Calculated properties

1. SrPdIn4 in Cmcm: DFT (LDA) volume 23.2 Å³/atom
2. Ni3Sb in I4/mmm: DFT-PBEsol volume 12.5 Å³/atom; vs lab value: Ni3Sb (Pmmn): volume 13.02 Å³/atom (diffraction)
3. Fe2HfF8 in I-42m: DFT-PBEsol volume 11.6 Å³/atom
4. InAl2GaAs2Sb2 in Cm: DFT-PBEsol volume 27.1 Å³/atom
5. Pd2Ag2Al in I4/mmm: DFT-PBEsol volume 15.1 Å³/atom
6. HfTi2Ru4Al in Pmmm: DFT-r2SCAN volume 14.8 Å³/atom
7. CsIF in I4/mmm: DFT-r2SCAN volume 34.5 Å³/atom
8. NbWMo3 in I4mm: DFT-PBEsol volume 15.8 Å³/atom